[PBEsol] InAl3N4 (Pm), +3% biaxial strain parallel to (001): lattice constant a = 5.350 Å, lattice constant b = 3.295 Å, lattice constant c = 5.478 Å, density = 4.330 g/cm³, mean distance to the nearest neighbour = 1.934 Å, shortest distance from Al to its first shell of neighbours = 1.858 Å
[PBEsol] MnFeCo2Ni (Fmm2), -1.2% biaxial strain parallel to (001): lattice constant a = 2.760 Å, lattice constant b = 3.839 Å, lattice constant c = 19.77 Å, density = 9.111 g/cm³, mean distance to the nearest neighbour = 2.364 Å, shortest distance from Co to its first shell of neighbours = 2.364 Å
[HSE06+D3] C22H14 (P-1), at 1 GPa: lattice constant a = 6.069 Å, lattice constant b = 7.512 Å, lattice constant c = 14.20 Å, density = 1.471 g/cm³, mean distance to the nearest neighbour = 1.150 Å, shortest distance from C to its first shell of neighbours = 1.082 Å; vs experiment: C22H14 (P-1): a = 6.266, b = 7.775, c = 14.53 Å (single crystal, 300 K, single-crystal XRD, on the paper's own axes)
[r2SCAN] Sc2PdSb3 (P-4m2), -1.5% biaxial strain parallel to (001): lattice constant a = 3.866 Å, lattice constant c = 9.002 Å, density = 6.933 g/cm³, mean distance to the nearest neighbour = 2.898 Å, shortest distance from Sb to its first shell of neighbours = 2.733 Å, longest distance from Sb to its first shell of neighbours = 3.376 Å
[r2SCAN] MgHg4S2Se3 (R3m), -1.5% biaxial strain parallel to (0001): lattice constant a = 4.203 Å, lattice constant c = 53.03 Å, density = 6.924 g/cm³, mean distance to the nearest neighbour = 2.576 Å, shortest distance from S to its first shell of neighbours = 2.510 Å, longest distance from S to its first shell of neighbours = 2.575 Å
[r2SCAN] Cd2ZnS2Te (P3m1), -1.5% uniaxial strain along [1-100]: lattice constant a = 4.144 Å, lattice constant c = 10.50 Å, density = 5.069 g/cm³, mean distance to the nearest neighbour = 2.522 Å, shortest distance from S to its first shell of neighbours = 2.460 Å, longest distance from S to its first shell of neighbours = 2.556 Å
[r2SCAN] Pt3Ni2 (P-1), no spin: lattice constant a = 4.621 Å, lattice constant b = 4.649 Å, lattice constant c = 7.010 Å, density = 17.30 g/cm³, mean distance to the nearest neighbour = 2.566 Å
[HSE06+D3] C8H20Cu2I2N4S4 (P-1), external pressure of 2 GPa: lattice constant a = 7.160 Å, lattice constant b = 7.626 Å, lattice constant c = 8.992 Å, density = 2.558 g/cm³, mean distance to the nearest neighbour = 1.278 Å, shortest distance from Cu to its first shell of neighbours = 2.279 Å; vs experiment: C8H20Cu2I2N4S4 (P-1): a = 7.429, b = 8.076, c = 9.614 Å (single crystal, 296 K, single-crystal X-ray diffraction, on the paper's own axes)
[r2SCAN] Y3PdZn2 (P4/mmm), under uniaxial strain of +2.4% in the [001] direction: lattice constant a = 3.521 Å, lattice constant c = 10.83 Å, density = 6.233 g/cm³, mean distance to the nearest neighbour = 3.055 Å, shortest distance from Zn to its first shell of neighbours = 3.068 Å, longest distance from Zn to its first shell of neighbours = 3.622 Å
[r2SCAN] LaAu4Al3 (P4/mmm): lattice constant a = 4.467 Å, lattice constant c = 8.043 Å, density = 10.42 g/cm³, mean distance to the nearest neighbour = 2.682 Å
[r2SCAN] In5N3As2 (I4/mmm): lattice constant a = 3.591 Å, lattice constant c = 27.37 Å, density = 7.207 g/cm³, mean distance to the nearest neighbour = 2.334 Å
[rVV10] TiVSn2S8 (P-3m1), -1.2% biaxial strain parallel to (0001): lattice constant a = 3.536 Å, lattice constant c = 23.29 Å, density = 3.904 g/cm³, mean distance to the nearest neighbour = 2.511 Å, shortest distance from V to its first shell of neighbours = 2.442 Å, longest distance from V to its first shell of neighbours = 2.442 Å